Simulation summary

crystal, space group, case, functional, result, measured
tin oxide SnO₂, "Cmmm, #65", "P(O) (site 2 of 2), doped with 12.5% phosphorus and biaxially strained by -2.4% in the (110) plane", PBE, lattice constant a 6.689 Å; lattice constant b 7.959 Å; lattice constant c 3.165 Å; mean distance from the doped site to its 3 nearest neighbours 2.273 Å; change in volume per atom 14.42 %, -
α-GeTe, -, -, PBEsol, lattice constant a 4.163 Å; lattice constant c 10.48 Å; density 6.338 g/cm³; mean distance to the nearest neighbour 2.829 Å; shortest distance between two atoms 2.829 Å, "a = 4.162, c = 10.672 Å (polycrystal, 295 K, XRD), density 6.14 g/cm³"
Fe₂Co₂PtNi intermetallic, "Amm2, #38", -, PBEsol, lattice constant a 3.511 Å; lattice constant b 3.643 Å; lattice constant c 10.84 Å; density 11.57 g/cm³; mean distance to the nearest neighbour 2.496 Å; shortest distance between two atoms 2.474 Å, -
ordered AlAs₀.₂Sb₀.₈, "R3m, #160", "Sn(Sb) (site 4 of 4), 1-in-16 replacement", PBEsol, lattice constant a 4.285 Å; lattice constant c 52.88 Å; mean distance from the doped site to its 4 nearest neighbours 2.642 Å; change in volume per atom 0.017 %, -
ZnSrPF, "P4/nmm, #129", "Ge(P), 1-in-8 replacement", PBEsol, lattice constant a 3.981 Å; lattice constant c 9.020 Å; mean distance from the doped site to its 4 nearest neighbours 2.532 Å; change in volume per atom 0.923 %, -
barium strontium ruthenium oxide BaSrRu₂O₆, "Imm2, #44", -, PBE, lattice constant a 5.646 Å; lattice constant b 7.979 Å; lattice constant c 5.691 Å, -
BC₂N, "Pmm2, #25", -, PBEsol, lattice constant a 2.523 Å; lattice constant b 2.549 Å; lattice constant c 3.625 Å; density 3.479 g/cm³; mean distance to the nearest neighbour 1.543 Å; mean distance from N to its 4 nearest neighbours 1.566 Å, -
copper bismuth antimonide Cu₂BiSb, "P6̄m2, #187", "Cd(Bi), doped with 12.5% cadmium and biaxially strained by -2% in the (0001) plane", PBE, lattice constant a 4.224 Å; lattice constant c 5.265 Å; mean distance from the doped site to its 6 nearest neighbours 2.756 Å; change in volume per atom -0.969 %, -
ordered PtGe₀.₅Si₀.₅, "Pm, #6", -, r2SCAN, lattice constant a 8.320 Å; lattice constant b 3.644 Å; lattice constant c 8.331 Å, -
titanium molybdenum sulfide TiMo₃S₈, "P6̄m2, #187", "Nb(Mo) (site 2 of 2), 8.33% Nb substitution", r²SCAN+rVV10, lattice constant a 3.224 Å; lattice constant c 24.48 Å; mean distance from the doped site to its 6 nearest neighbours 2.442 Å; change in volume per atom 0.289 %, -
GaBP2, R3m, "Cd substituting for Ga, 1 in 7", r²SCAN+D3(BJ), lattice constant a 3.497 Å; lattice constant c 17.86 Å; mean distance from the doped site to its 4 nearest neighbours 2.400 Å; change in volume per atom 0.897 %, -
Zr₂CN, "Pmmm, #47", "O(N), +3% equibiaxial strain in (100) ∥ cubic {110}, replacing 1 in every 8", PBEsol, lattice constant a 3.210 Å; lattice constant b 3.358 Å; lattice constant c 4.751 Å; mean distance from the doped site to its 6 nearest neighbours 2.412 Å; change in volume per atom -0.074 %, -
Li2Zn2PAs, R3m, "Si substituting for P, under +1.2% of biaxial strain in the (0001) plane ({111} on the underlying cubic axes), 1 in 4", PBE, lattice constant a 4.196 Å; lattice constant c 20.23 Å; mean distance from the doped site to its 8 nearest neighbours 2.528 Å; change in volume per atom 0.144 %, -
NaNO₃, "R32, #155", "P(N), 1-in-9 replacement", PBE, lattice constant a 5.170 Å; lattice constant c 8.941 Å; mean distance from the doped site to its 3 nearest neighbours 1.494 Å; change in volume per atom 1.694 %, -
TaWCo6, P-6m2, "Ni substituting for Co (site 2 of 2), under +0.75% of biaxial strain in the (0001) plane, 5.56% Ni", LDA, lattice constant a 5.070 Å; lattice constant c 4.020 Å; mean distance from the doped site to its 12 nearest neighbours 2.511 Å; change in volume per atom 0.103 %, -
half-Heusler BiPtY, -, "Ag(Pt), 1-in-8 replacement", r2SCAN, lattice constant a 6.736 Å; mean distance from the doped site to its 8 nearest neighbours 2.966 Å; change in volume per atom 1.375 %, -
Hf3Ti3N4O6, Amm2, "Cl substituting for O (next to 4 Ti), 16.7% Cl", r2SCAN, lattice constant a 11.11 Å; lattice constant b 3.901 Å; lattice constant c 10.45 Å; mean distance from the doped site to its 4 nearest neighbours 2.568 Å; change in volume per atom 11.25 %, -
HfZr2TiO8, P-42m, "V substituting for Zr, 1 in 4", PBEsol, lattice constant a 4.987 Å; lattice constant c 5.053 Å; mean distance from the doped site to its 8 nearest neighbours 2.160 Å; change in volume per atom -1.974 %, -
Nb3B2, P4/mbm, -, PBE, lattice constant a 6.212 Å; lattice constant c 3.297 Å; density 7.840 g/cm³; mean distance to the nearest neighbour 2.231 Å; mean distance from Nb to its 6 nearest neighbours 2.527 Å, "a = 6.185, c = 3.28 Å (tetragonal), density 7.906 g/cm³ (X-ray density)"
ZnAl2, Immm, -, PBEsol, lattice constant a 2.776 Å; lattice constant b 3.952 Å; lattice constant c 8.593 Å; density 4.205 g/cm³; mean distance to the nearest neighbour 2.776 Å; shortest distance between two atoms 2.776 Å, -
In2CS, P3m1, "Ti substituting for In (3-fold site), under +1% of biaxial strain in the (0001) plane (on the ordered crystal's own axes), 12.5% Ti", PBEsol, lattice constant a 3.828 Å; lattice constant c 6.510 Å; mean distance from the doped site to its 3 nearest neighbours 2.103 Å; change in volume per atom -1.213 %, -
TaTiSiGe, "Pmm2, #25", "Al(Ge), 25% Al substitution", PBE, lattice constant a 2.950 Å; lattice constant b 4.259 Å; lattice constant c 5.121 Å; mean distance from the doped site to its 12 nearest neighbours 2.829 Å; change in volume per atom -0.044 %, -
hafnium molybdenum carbide Hf₂Mo₂C₃, "R3m, #160", "Fe(Mo) (3-fold site), 1-in-8 replacement", PBEsol, lattice constant a 3.119 Å; lattice constant c 30.09 Å; mean distance from the doped site to its 3 nearest neighbours 1.980 Å; change in volume per atom -1.301 %, -
ordered Hf₀.₇₅Zr₀.₂₅Se₂, "P2/m, #10", -, r²SCAN+D3(BJ), lattice constant a 6.193 Å; lattice constant b 3.759 Å; lattice constant c 13.00 Å, -